Computed values

Formula; Space group; System; Functional; V/N [Å³/atom]; measured
AgGaSnSe4; I-4; -; r2SCAN+rVV10; 27; -
PbGaO(BO3); Pnma, No. 62; -; r2SCAN+rVV10; 12; volume 12.14 Å³/atom (299 K, diffraction)
γ-vanadium dihydride; Fm-3m, No. 225; no spin; r2SCAN meta-GGA; 6; VH2 (Fm-3m): volume 6.49 Å³/atom (diffraction)
Rb2SrZnBi2 intermetallic; I-4m2, No. 119; -; HSE06 hybrid DFT; 45; -
BaMg4Si2 (barium magnesium silicide); Cmmm, No. 65; -; r2SCAN+rVV10; 24; -
CsClF4; C2/m, No. 12; -; HSE06 hybrid DFT; 21; -
Tl2Ac2SnTe5; Cm; -; r2SCAN+rVV10; 38; -
Bi4MgNb2O12; I4/mmm; -; r2SCAN meta-GGA; 13; -
chalcopyrite zinc tin arsenide; -; -; r2SCAN+rVV10; 25; volume 25.04 Å³/atom (diffraction)
Rb3Ga5Al4 intermetallic; I-4m2, No. 119; -; r2SCAN meta-GGA; 25; -
Y2Pd2In intermetallic; P4/mbm, No. 127; -; r2SCAN meta-GGA; 22; -
Li2Cd3PbBi4; P4/mmm; -; r2SCAN meta-GGA; 27; -
Nd3B2N4; Immm, No. 71; -; r2SCAN meta-GGA; 13; -
half-Heusler YNiBi; F-43m, No. 216; -; r2SCAN meta-GGA; 22; -
NaBaFeH7; Pmn21; -; GGA-PBEsol; 11; -
P4O7S; Pmc21, No. 26; -; r2SCAN+rVV10; 14; -